{"compound": "Al6As2PSb3", "space_group": "Cm", "method": "HSE06@PBE", "theoretical band gap [eV]": 1.09}
{"compound": "TaNbN2", "space_group": "P3m1", "method": "WC", "theoretical band gap [eV]": 0.00}
{"compound": "Y2PCl3", "space_group": "P4/mmm", "system": "-3% (100) biaxial strain", "method": "PBE", "theoretical band gap [eV]": 0.00}
{"compound": "MgPdO2", "space_group": "Pmna", "method": "HSE06@PBE", "theoretical band gap [eV]": 2.64}
{"compound": "LaRhSi3", "space_group": "I4mm", "system": "[100]–[001] shear strain: +2.4%", "method": "r²SCAN", "theoretical band gap [eV]": 0.00, "experiment": "unstrained LaRhSi3 (I4mm): band gap = 0 eV (a metal, no gap)"}
{"compound": "WTiSi2", "space_group": "Pmc21", "system": "uniaxial strain ∥ [001]: +2%", "method": "PBEsol", "theoretical band gap [eV]": 0.00}
{"compound": "WTaC2", "space_group": "R-3m", "method": "PBEsol", "theoretical band gap [eV]": 0.00}
{"compound": "cubic cobalt diselenide", "system": "uniaxial strain ∥ [111]: +1%", "method": "r²SCAN", "theoretical band gap [eV]": 0.00, "experiment": "unstrained CoSe2 (pyrite, Pa-3): band gap = 0 eV (a metal, no gap)"}
{"compound": "Na2HgSn", "space_group": "F-43m", "method": "AM05", "theoretical band gap [eV]": 0.00}
{"compound": "face-centered cubic elemental thallium", "method": "rSCAN", "theoretical band gap [eV]": 0.00, "experiment": "Tl (P63/mmc): band gap = 0 eV (a metal, no gap)"}
{"compound": "wurtzite AlN", "space_group": "P63mc", "method": "GW (G0W0@LDA)", "theoretical band gap [eV]": 5.85, "experiment": "band gap = 6.2 eV (adamantine, 300 K)"}
{"compound": "TlAlH4", "space_group": "I4/mcm", "method": "r2SCAN0", "theoretical band gap [eV]": 1.54}
{"compound": "Ru6Rh7Co", "space_group": "P3m1", "system": "+1% biaxial strain in the (0001) plane", "method": "PBE", "theoretical band gap [eV]": 0.00}
{"compound": "InGaAl2O6", "space_group": "Cm", "system": "under biaxial strain of -3% in the (010) plane, other dimensions fixed", "method": "HSE06", "theoretical band gap [eV]": 5.09}
{"compound": "MgZnAsBr", "space_group": "R3m", "method": "LDA", "theoretical band gap [eV]": 0.00}
{"compound": "In2Al2As2SbP", "space_group": "P1", "method": "HSE06@PBE", "theoretical band gap [eV]": 0.92}